Simulation summary

Crystal  Symmetry  Case  Functional  Remark  Result  lab value
Ba4Ge4MnZn3  I-42m  -  MS2  doubtful: it includes the strain energy of another functional's geometry  formation energy -0.47 eV/atom  -
CaGa2O4  Cmcm  -  r²SCAN+D3(BJ)-ATM  -  hole mass (harmonic mean over directions) 1.226 m_e  -
Ag3HfNaS4  P-43m  -  DFT-PBEsol  -  formation energy -0.77 eV/atom  -
CHf2N3Ti2  Pmmm  -  DFT-r2SCAN  -  formation energy -1.72 eV/atom  -
LaPt2ScZn  I-4m2  lattice fixed to that of SrScPt2Zn  DFT (LDA)  -  calculated band gap 0.00 eV  -
AgAu4In  C2/m  -  DFT-r2SCAN  -  resistivity at 300 K 8.3 μΩ cm  -
TiRuNiAl  P4mm  -  TPSS  -  formation energy -0.66 eV/atom  -
2H-SiC  P63mc  +2.4% biaxial strain in the (11-20) plane  DFT-r2SCAN  -  calculated smallest direct gap 4.431 eV  unstrained SiC (3C, F-43m): smallest direct gap 5.8 eV (X5v-X1c critical point transition, assigned with band calculation, reflectivity)
B2CuIr2Sc  Cmmm  -  DFT-PBEsol  -  volume 12.2 Å³/atom  -
Cd3Cl4HgTl4  I-42m  ε_biax = +2.4% in the (001) plane  DFT-r2SCAN  -  volume 30.5 Å³/atom  -
GePbS6Se2Zr2  Cm  ε_biax = -0.5% in the (100) plane  GLLB-SC  -  calculated smallest direct gap 1.254 eV  -
orthorhombic LaO3Sc  -  ε_biax = +0.8% in the (001) plane  DFT-PBEsol  -  calculated band gap 3.92 eV  unstrained LaO3Sc (Pnma): band gap 6.0 eV (onset of optical conductivity)